- Y$_2$O$_3$ [R-3c, rhombohedral]: r2SCAN (remark: doubtful: it includes the strain energy of another functional's geometry) formation energy -3.8 eV per atom [observed: Y2O3 (cubic, Ia-3): formation enthalpy = -1905 kJ/mol (thermochemical tables)]
- TeMoO$_6$ [P2$_1$/m, monoclinic]: WC (remark: doubtful: it includes the strain energy of another functional's geometry) formation energy -1.4 eV per atom
- Pb$_2$Bi [P6$_3$/mmc, hexagonal]: PET-OMAD-S (machine-learned potential) formation energy 0.0 eV per atom
- CaScSi [P4/nmm, tetragonal]: MACE-MPA-0 (machine-learned potential) formation energy -0.5 eV per atom
- ordered Ta$_{0.5}$Nb$_{0.5}$N [Imm2, orthorhombic]: r2SCAN formation energy -1.4 eV per atom
- PbCuO$_2$ [P4/mmm, tetragonal]: PBE (remark: doubtful: it includes the strain energy of another functional's geometry) formation energy -0.7 eV per atom
- InGaS$_3$ [R-3, rhombohedral]: PBEsol (remark: doubtful: it includes the strain energy of another functional's geometry) formation energy -0.6 eV per atom
- Cs$_3$Mn$_2$F$_9$ [P6$_3$/mmc, hexagonal]: PBE+U formation energy -2.9 eV per atom
- TiCoNi$_2$Al$_4$ [Pm, monoclinic]: revPBE (remark: doubtful: it includes the strain energy of another functional's geometry) formation energy -0.3 eV per atom
- Ba$_2$MgS$_3$ [P-6, hexagonal]: PBE formation energy -1.5 eV per atom
- HfMoO$_5$ [Amm2, orthorhombic]: PBE formation energy -2.4 eV per atom
- ZnSO$_4$ [F-43m, cubic]: WC formation energy -1.2 eV per atom [observed: ZnSO4 (Pnma): formation enthalpy = -983 kJ/mol (powder, standard thermochemical table)]